DFT-PBE run on TiWO5 (Pmm2) finished: formation energy = -2.43 eV per atom
DFT-PBE run on Ta2VN3 (#174) finished: formation energy = -1.07 eV per atom
DFT-PBEsol run on Zr4CBi4 (#139) finished: formation energy = 0.27 eV per atom
PBE+D3(BJ) run on moissanite-6H (SiC), initial structure: P63mc, variant 2 (remark: doubtful: it includes the strain energy of another functional's geometry) finished: formation energy = -0.32 eV per atom; vs experiment: formation enthalpy = -65.2 kJ/mol (6H, 298 K)
DFT-PBE run on eta-AuSn4 (#68) finished: formation energy = -0.07 eV per atom; vs experiment: AuSn4 (Aea2): formation enthalpy = -39.5 kJ/mol (solution calorimetry)
r2SCAN+D3(BJ) run on ordered WS0.5Se1.5 (#11) finished: formation energy = -0.70 eV per atom
DFT-PBEsol run on WTiSiGe (Pmm2) finished: formation energy = -0.28 eV per atom
DFT-PBE run on Pt3NiV2Si2 (#6) finished: formation energy = -0.49 eV per atom